{"compound": "InSe", "space_group": "R3m", "system": "sheet, 1 layer", "method": "r²SCAN+rVV10", "computed band gap [eV]": 2.09, "expt.": "InSe (layered, R3m): band gap = 1.25 eV (few layers, 300 K, photocurrent spectroscopy)"}
{"compound": "monoclinic YNbO4", "space_group": "P2/c, #13", "method": "MACE-MPA-0 (machine-learned potential)", "minimum optical phonon frequency ω_min at the Γ point (imaginary modes negative) [cm-1]": 128.5}
{"compound": "tetragonal ordered Sc0.75In0.25N", "space_group": "P4/mmm, #123", "system": "substitutional lead impurity at the indium site, 1 of 4 replaced", "method": "vdW-DF-cx", "computed widest DOS gap near the Fermi level E_F [eV]": 0.293, "computed energy of the lowest unoccupied state relative to the highest occupied state [eV]": 0.000}
{"compound": "trigonal ZrTiVN3", "space_group": "P3m1, #156", "system": "(11-20) surface, 4.6 Å thick layer", "method": "DFT (PBEsol)", "surface energy σ [J m⁻²]": 2.72}